Computed values

Within hybrid DFT (HSE06), InAsTe<sub>3</sub> [R3m] is found to have a theoretical smallest direct band-gap energy E<sub>g</sub>,dir of 0.92 eV. La<sub>2</sub>NBr<sub>2</sub>F [Ibam] was studied in hybrid DFT (HSE06), where its theoretical smallest direct band-gap energy E<sub>g</sub>,dir equals 3.87 eV, its theoretical E<sub>g</sub> (with SOC) equals 3.84 eV, its theoretical density equals 5.82 g/cm³ and its signed distance to the hull of all other phases (positive above) equals -42 meV/atom. Within hybrid DFT (HSE06), BaSr2Ca2F10 [I4/mmm] is found to have a theoretical smallest direct band-gap energy E<sub>g</sub>,dir of 8.68 eV. Ag3ZnF6 [P21/c] was studied in hybrid DFT (HSE06), where its theoretical smallest direct band-gap energy E<sub>g</sub>,dir equals 1.65 eV. Within DFT (r2SCAN), Lu<sub>4</sub>Hf<sub>3</sub>O<sub>12</sub> [P-1] is found to have a theoretical smallest direct band-gap energy E<sub>g</sub>,dir of 4.93 eV. Within hybrid DFT (HSE06), BaIn2Sb4 [Pnma] is found to have a theoretical smallest direct band-gap energy E<sub>g</sub>,dir of 0.64 eV and a theoretical E<sub>g</sub> (with SOC) of 0.48 eV. When BaIn2Sb4 (Pnma) is measured, the band gap is 0.1 eV (approximate). Within hybrid DFT (HSE06), Cs3BS3 [P21/c] is found to have a theoretical smallest direct band-gap energy E<sub>g</sub>,dir of 3.55 eV, a theoretical E<sub>g</sub> (with SOC) of 3.53 eV, a theoretical density of 3.43 g/cm³ and a signed distance to the hull of all other phases (positive above) of -115 meV/atom. Within hybrid DFT (HSE06), Sn<sub>2</sub>P<sub>2</sub>S<sub>6</sub> [R-3] is found to have a theoretical smallest direct band-gap energy E<sub>g</sub>,dir of 2.38 eV. LiGe<sub>3</sub>SbTe<sub>5</sub> [R3m] was studied in hybrid DFT (HSE06), where its theoretical smallest direct band-gap energy E<sub>g</sub>,dir equals 1.17 eV and its theoretical E<sub>g</sub> (with SOC) equals 0.72 eV. BaZn<sub>2</sub>O<sub>3</sub> [Immm] was studied in hybrid DFT (HSE06), where its theoretical smallest direct band-gap energy E<sub>g</sub>,dir equals 3.72 eV. Within hybrid DFT (HSE06), Sr<sub>2</sub>Cu<sub>2</sub>HfS<sub>5</sub> [C2/m] is found to have a theoretical smallest direct band-gap energy E<sub>g</sub>,dir of 1.33 eV and a theoretical E<sub>g</sub> (with SOC) of 1.06 eV. Within DFT (r2SCAN), CaFe2O4-type CaGa<sub>2</sub>O<sub>4</sub> is found to have a theoretical smallest direct band-gap energy E<sub>g</sub>,dir of 4.13 eV. Within r2SCAN+U, Ag2NiGeO4 [P2/m] is found to have a theoretical smallest direct band-gap energy E<sub>g</sub>,dir of 1.01 eV. Na<sub>2</sub>HfSe<sub>3</sub> [C2/m] was studied in hybrid DFT (HSE06), where its theoretical smallest direct band-gap energy E<sub>g</sub>,dir equals 2.56 eV and its theoretical E<sub>g</sub> (with SOC) equals 2.22 eV. SmLuO<sub>3</sub> [Pnma] was studied in hybrid DFT (HSE06) (remark: 4f levels left out), where its theoretical smallest direct band-gap energy E<sub>g</sub>,dir equals 6.15 eV. Gd5Y3O12 [I212121] was studied in hybrid DFT (HSE06), where its theoretical smallest direct band-gap energy E<sub>g</sub>,dir equals 5.36 eV. WTe<sub>8</sub>Se<sub>7</sub>O<sub>32</sub> [P1] was studied in hybrid DFT (HSE06), where its theoretical smallest direct band-gap energy E<sub>g</sub>,dir equals 3.70 eV. GaAl4As5 [Imm2] was studied in hybrid DFT (HSE06), where its theoretical smallest direct band-gap energy E<sub>g</sub>,dir equals 2.12 eV and its theoretical E<sub>g</sub> (with SOC) equals 1.97 eV. Within hybrid DFT (HSE06), SiTe [Pnma] is found to have a theoretical smallest direct band-gap energy E<sub>g</sub>,dir of 0.35 eV. Bi<sub>6</sub>TeO<sub>12</sub> [R-3] was studied in hybrid DFT (HSE06), where its theoretical smallest direct band-gap energy E<sub>g</sub>,dir equals 3.79 eV. Within hybrid DFT (HSE06), Li<sub>2</sub>MgGeTe<sub>4</sub> [I-4] is found to have a theoretical smallest direct band-gap energy E<sub>g</sub>,dir of 2.14 eV and a theoretical E<sub>g</sub> (with SOC) of 1.67 eV. Within hybrid DFT (HSE06), BPS<sub>4</sub> [I222] is found to have a theoretical smallest direct band-gap energy E<sub>g</sub>,dir of 3.27 eV. When BPS4 (alloy, Ibam) is measured, the band gap is 3.3 eV (UV-vis-NIR spectroscopy). Within DFT (r2SCAN), NaSr<sub>2</sub>IrO<sub>6</sub> [P2<sub>1</sub>/c] is found to have a theoretical smallest direct band-gap energy E<sub>g</sub>,dir of 0.18 eV. Within hybrid DFT (HSE06), CdIn<sub>4</sub>As<sub>4</sub>S [R3m] is found to have a theoretical smallest direct band-gap energy E<sub>g</sub>,dir of 0.48 eV and a theoretical E<sub>g</sub> (with SOC) of 0.35 eV.